Within vdW-DF2, fluorite calcium difluoride is found to have a unit-cell edge length a of 5.543 Å. When it is measured, a = 5.46 Å (host lattice for dilute Eu2+ doping).
Ba3GeS5 (Pnma) was studied in MS2, where its unit-cell edge length a equals 12.062 Å, its lattice constant b equals 9.574 Å and its cell length c equals 8.642 Å. Measurements on it find a = 12.053, b = 9.55, c = 8.598 Å (296 K, diffraction, on the paper's own axes).
Within LAK, inverse spinel cobalt gallate (No. 74) is found to have a unit-cell edge length a of 5.837 Å, a lattice constant b of 5.983 Å and a cell length c of 8.456 Å.
In4Te3 (Pnnm) was studied in vdW-DF2, where its unit-cell edge length a equals 13.647 Å, its lattice constant b equals 17.057 Å and its cell length c equals 4.658 Å. As measured, it has a = 12.749 Å (single crystal, single-crystal X-ray diffraction, on the paper's own axes).
gamma titanium monoaluminide was studied in PBE, where its unit-cell edge length a equals 2.824 Å and its cell length c equals 4.072 Å. As measured, TiAl (tetragonal P4/mmm) has a = 2.831, c = 4.067 Å (phase in multiphase Ta-doped Ti-Al alloy, XRD Rietveld refinement).
Within AM05, åkermanite (dicalcium magnesium disilicate) is found to have a unit-cell edge length a of 7.842 Å and a cell length c of 5.004 Å. Measurements on it find a = 7.835, c = 5.009 Å (akermanite).
bcc elemental barium was studied in rev-vdW-DF2, where its unit-cell edge length a equals 4.911 Å. Experiment gives it a = 5.02 Å (bcc).
K2Au2SnS4 (P-1) was studied in r²SCANh, where its unit-cell edge length a equals 7.372 Å, its lattice constant b equals 8.255 Å, its cell length c equals 9.208 Å, its lattice angle α equals 72.11 deg, its β equals 82.44 deg and its unit-cell parameter γ equals 68.62 deg.
Within rVV10, AgBiP2S6 (No. 2) is found to have a unit-cell edge length a of 6.507 Å, a lattice constant b of 7.219 Å, a cell length c of 9.667 Å, a lattice angle α of 91.64 deg, a β of 91.54 deg and a unit-cell parameter γ of 95.08 deg. In experiments on AgBiP2S6 (P-1), a = 6.383, b = 7.144, c = 9.537 Å (single crystal, 298 K, single-crystal X-ray diffraction, on the paper's own axes).
Within PBEsol, rock-salt LiBr (Fm-3m) is found to have a unit-cell edge length a of 5.413 Å. Measurements on LiBr (Fm-3m) find a = 5.49 Å (NaCl structure, x-ray diffraction).
WCl6 (tungsten(VI) chloride) (No. 148) was studied in PBE+D3, where its unit-cell edge length a equals 6.124 Å and its cell length c equals 16.769 Å. Experimentally, it has a = 6.088, c = 16.68 Å (α).
Within revTPSS, L12 scandium trialuminide is found to have a unit-cell edge length a of 4.078 Å. In experiments on ScAl3 (Pm-3m), a = 4.104 Å (cubic).
Within HSE06, potassium palladium selenide (K2PdSe10) (No. 55) is found to have a unit-cell edge length a of 8.611 Å, a lattice constant b of 16.894 Å and a cell length c of 11.210 Å.
Within vdW-DF-cx, Pb (Fm-3m) is found to have a unit-cell edge length a of 4.942 Å. In experiments on it, a = 4.95 Å (polycrystal, 298 K, X-ray powder diffraction).
Within r²SCAN+D4, the Lu-Ag compound LuAg2 (No. 139) is found to have a unit-cell edge length a of 3.620 Å and a cell length c of 9.086 Å. Experiment gives LuAg2 (I4/mmm) a = 3.628, c = 9.113 Å (MoSi2 type).
barium yttrium indium telluride (Ba2YInTe5) (No. 36) was studied in rev-vdW-DF2, where its unit-cell edge length a equals 4.546 Å, its lattice constant b equals 20.179 Å and its cell length c equals 14.113 Å. When it is measured, a = 4.514, b = 20.087, c = 14.093 Å (153 K, X-ray diffraction, on the paper's own axes).
Within rVV10, 1T-CrTe2 (P-3m1) is found to have a unit-cell edge length a of 3.878 Å and a cell length c of 6.179 Å. Measurements on CrTe2 (P-3m1) find a = 3.79, c = 6.1 Å (1T, quoted from earlier experiment).
Within PBEsol, beta-NaFeO2-type lithium indium disulfide is found to have a unit-cell edge length a of 6.895 Å, a lattice constant b of 8.048 Å and a cell length c of 6.479 Å. In the lab, it shows a = 6.887, b = 8.05, c = 6.474 Å (diffraction, on the paper's own axes).
half-Heusler titanium cobalt antimonide was studied in vdW-DF3-opt2, where its unit-cell edge length a equals 5.852 Å. In the lab, TiCoSb (F-43m) shows a = 5.872 Å (MgAgAs type (half-Heusler)).
Within rVV10, KBaB5O9 (No. 14) is found to have a unit-cell edge length a of 6.731 Å, a lattice constant b of 14.524 Å, a cell length c of 8.424 Å and a β of 104.76 deg.
SnGeS3 (No. 14) was studied in SCAN, where its unit-cell edge length a equals 7.431 Å, its lattice constant b equals 10.696 Å, its cell length c equals 6.845 Å and its β equals 106.29 deg. As measured, it has b = 10.22, c = 6.873 Å (on the paper's own axes).
Within r²SCAN+D3, CuSO4 (cupric sulfate) (No. 62) is found to have a unit-cell edge length a of 8.376 Å, a lattice constant b of 6.619 Å and a cell length c of 4.842 Å. Experiment gives it a = 8.409, b = 6.709, c = 4.833 Å (crystal structure refinement, on the paper's own axes).
chromium boride (Cr5B3) (No. 140) was studied in rVV10, where its unit-cell edge length a equals 5.450 Å and its cell length c equals 9.983 Å. In the lab, Cr5B3 (I4/mcm) shows a = 5.46 Å (Cr5B3 type).
Bi6Cu3S10I (Pnma) was studied in HSEsol, where its unit-cell edge length a equals 17.303 Å, its lattice constant b equals 3.959 Å and its cell length c equals 27.127 Å. Experimentally, Bi6Cu3S10I (Pnma) has a = 17.476, b = 4.008, c = 27.391 Å (296 K, diffraction, on the paper's own axes).
TlAsSe2 (No. 14) was studied in revTPSS, where its unit-cell edge length a equals 6.309 Å, its lattice constant b equals 23.470 Å, its cell length c equals 12.192 Å and its β equals 105.19 deg.
Within vdW-DF-cx, beta-sodium ferrite is found to have a unit-cell edge length a of 5.657 Å, a lattice constant b of 7.067 Å and a cell length c of 5.405 Å. In experiments on it, a = 5.672, b = 7.136, c = 5.377 Å (diffraction, on the paper's own axes).
Within vdW-DF-cx, Sr2Bi2O5 (Pnma) is found to have a unit-cell edge length a of 14.205 Å, a lattice constant b of 6.179 Å and a cell length c of 7.630 Å. Measurements on it find a = 14.293, b = 6.172, c = 7.651 Å (XRD, on the paper's own axes).
NaB3O5 (sodium triborate) (No. 14) was studied in vdW-DF3-opt2, where its unit-cell edge length a equals 8.854 Å, its lattice constant b equals 11.121 Å, its cell length c equals 12.104 Å and its β equals 89.90 deg.
Within r2SCAN, B2 TiRu is found to have a unit-cell edge length a of 3.066 Å. Measurements on TiRu (Pm-3m) find a = 3.07 Å (B2).
cotunnite-type thorium disulphide was studied in AM05, where its unit-cell edge length a equals 7.194 Å, its lattice constant b equals 4.230 Å and its cell length c equals 8.561 Å. When it is measured, a = 7.267, b = 4.273, c = 8.615 Å (diffraction, on the paper's own axes).
rhenium boride (Re3B) (No. 63) was studied in r²SCANh, where its unit-cell edge length a equals 2.890 Å, its lattice constant b equals 9.281 Å and its cell length c equals 7.285 Å. Experimentally, Re3B (Cmcm) has a = 2.89, b = 9.313, c = 7.258 Å (diffraction, on the paper's own axes).
AuSe (C2/m) was studied in r²SCAN+D3, where its unit-cell edge length a equals 8.367 Å, its lattice constant b equals 3.683 Å, its cell length c equals 6.353 Å and its β equals 105.68 deg. When it is measured, a = 8.363 Å (powder X-ray diffraction, on the paper's own axes).